HfZr2Zn3 (P4/mmm) was studied in r2SCAN+rVV10, where its formation energy equals -0.30 eV atom⁻¹.
Within HSE06, Fr2Cs3NaH6 (Cm) is found to have a V/N of 30.3 Å³/atom.
Within r2SCAN+D3(BJ), Al2S3 (C2/m) (biaxially strained by -3% in the (001) plane) is found to have a V/N of 21.3 Å³/atom.
Within r2SCAN+rVV10, FeCoS2 (P-4m2) is found to have a V/N of 15.5 Å³/atom.
NbIr3 (Pm-3m) was studied in PBEsol, where its lowest zone-centre optic mode frequency (negative when imaginary) equals 139.6 cm^-1.
Cs2Ga2As2O (C2/m) was studied in SevenNet-l3i5 (machine-learned potential), where its lowest zone-centre optic mode frequency (negative when imaginary) equals 40.56 cm^-1.
Within r2SCAN, CdZn4O5 (R3m) is found to have a V/N of 12.6 Å³/atom.
Within HSE06, SnSi5 (P3m1) (remark: doubtful: it includes the strain energy of another functional's geometry) is found to have a formation energy of 0.11 eV atom⁻¹.
Ta2NbWRu2 (Cmmm) (at 5 GPa) was studied in PBEsol, where its calculated E_gap equals 0.00 eV.
Ba3Sr2SnS6 (C2) was studied in r2SCAN (remark: doubtful), where its hole conductivity effective mass (directional harmonic mean) equals 1.357 m_e.
Within MACE-MPA-0 (machine-learned potential), YAlCO (R-3m) is found to have an elastic modulus C44 of 92.08 GPa, a Poisson's ratio (Voigt–Reuss–Hill average) of 0.258, a polycrystalline P-wave velocity of 7.920 km s⁻¹, a transverse elastic wave velocity in the polycrystal of 4.525 km s⁻¹ and a Debye temperature Θ_D from the average sound velocity of 627.5 K.
CaRhSiN (P4/nmm) was studied in MS-PBEl, where its formation energy equals -1.01 eV atom⁻¹.
Within PBEsol, Ga2Al5As2Sb5 (R3m) (uniaxial [0001] strain of +1.2%) is found to have an E(ε) − E(0) of 1.212 meV atom⁻¹ and a σ_uniaxial (tensile > 0) of 1.194 GPa.
Al5P2As2Sb (Imm2) was studied in rev-vdW-DF2, where its calculated direct band gap equals 0.681 eV.
Within PBEsol, Na2TeO4 (I-42m) is found to have a bulk elastic modulus of 23 GPa.
Within HSE06, Ga2MoWO8F2 (P-4m2) (uniaxial [100] strain of +1.6%) (remark: without LO-TO splitting) is found to have a highest Γ-point phonon frequency of 1041 cm^-1.
Within MS1, Sr2TiNbO6 (I4/m) is found to have a calculated E_gap of 0.00 eV.
Within PET-OMAD-S (machine-learned potential), Sr3Zn3Bi2AsH3 (R3) is found to have a V/N of 20.5 Å³/atom.
Within SevenNet-0 (machine-learned potential), Mg2YCu2 (I4/mmm) is found to have a lowest zone-centre optic mode frequency (negative when imaginary) of 90.63 cm^-1.
Within PET-OMat-S (machine-learned potential), Ga5P3Sb2 (I-4m2) (remark: without LO-TO splitting) is found to have a highest Γ-point phonon frequency of 333 cm^-1.
MgCd2STe2 (C2) was studied in PBEsol (remark: without LO-TO splitting), where its highest Γ-point phonon frequency equals 292 cm^-1.
Within HSE06, TiZrIn (P63/mmc) is found to have an elastic modulus C33 of 191.6 GPa, an elastic modulus C44 of 65.52 GPa, a Poisson's ratio (Voigt–Reuss–Hill average) of 0.274, a polycrystalline P-wave velocity of 5.213 km s⁻¹, a transverse elastic wave velocity in the polycrystal of 2.910 km s⁻¹ and a Debye temperature Θ_D from the average sound velocity of 354.2 K.
Within LDA, Cd5S4Te (I-4m2) is found to have a V/N of 26.1 Å³/atom.
WP2 (Cmc21) was studied in r2SCAN, where its electron-phonon resistivity at 300 K equals 33.7 μΩ cm.
Measurements on unstrained Ce2N2Se (P-3m1) find c = 7.048 Å (single crystal, single-crystal X-ray diffraction). Ce2N2Se (P-3m1) (biaxially strained by -2% in the (0001) plane) was studied in HSE06, where its lattice parameter a equals 3.822 Å, its cell length c equals 7.024 Å, its mass density equals 7.234 g/cm3, its mean nearest-neighbor separation equals 2.426 Å, its shortest N nearest-neighbour distance equals 2.273 Å and its longest N–neighbour distance in the first coordination sphere equals 2.297 Å.
Within DD-r2SCANH, Cs2Li2SnO4 (C2/m) (using the Rb2Li2SnO4 cell parameters) is found to have a calculated direct band gap of 6.192 eV.
Ca3SeTe2 (Immm) was studied in vdW-DF3-opt2, where its hole conductivity effective mass (directional harmonic mean) equals 0.337 m_e.
Ba2TiMnSe6 (P-3m1) (biaxially strained by +2.25% in the (0001) plane) was studied in r2SCAN+SOC (remark: not the ground state), where its mean density of states in a window of roughly ±0.2 eV centred on E_F equals 0.213 states/eV per atom, its maximum atom-resolved spin moment equals 3.277 μ_B and its largest magnitude of the atomic orbital moment μ_L equals 0.028 μ_B.
Within mBEEF, FeMnNi (I4mm) (on the lattice of FePdNi) is found to have a net magnetic moment μ of 2.46 μB per atom.
Within PBEsol, ScBiS3 (P21/m) (remark: doubtful) is found to have an orientationally averaged electronic relative permittivity ε_r,∞ of 9.168 and a long-wavelength index of refraction (isotropic average) of 3.028.
Within r2SCAN, NaYS2 (I41/amd) is found to have a formation energy of -2.14 eV atom⁻¹.
In the lab, ZrPt3 (P63/mmc) shows a formation enthalpy of -552 kJ/mol (298 K). L12 ZrPt3 was studied in r2SCAN+rVV10, where its formation energy equals -1.12 eV atom⁻¹.